Cs2Sn2O3 (R3m); DFT-HSE06; electronic band gap at the HSE06 level: 3.38 eV
orthorhombic copper germanium selenide (Imm2); DFT-HSE06; electronic band gap at the HSE06 level: 0.09 eV [measured: band gap = 0.78 eV (direct)]
Li2SeCl6 (P1); DFT-HSE06; electronic band gap at the HSE06 level: 3.51 eV
NaLiTiS3 (Cm); DFT-HSE06; electronic band gap at the HSE06 level: 2.27 eV
tantalum(IV) oxide (P21/c); DFT-HSE06; electronic band gap at the HSE06 level: 0.91 eV [measured: TaO2 (P42/mnm): band gap = 0.3 eV (film, spectroscopic ellipsometry)]
CaY2SnC (P4/mmm); DFT-HSE06; electronic band gap at the HSE06 level: 0.00 eV
SrSnGeSe4 (Ama2); DFT-HSE06; electronic band gap at the HSE06 level: 1.87 eV
delafossite AgScO2 (R-3m); DFT-HSE06; electronic band gap at the HSE06 level: 3.51 eV [measured: optical gap = 3.8 eV (powder, diffuse reflectance)]
RhSe3 (C2/m); DFT-HSE06; electronic band gap at the HSE06 level: 0.00 eV [measured: RhSe3 (phase not stated): optical gap = 0.7 eV (298 K)]
K3BP2 (C2/c); DFT-HSE06; electronic band gap at the HSE06 level: 2.41 eV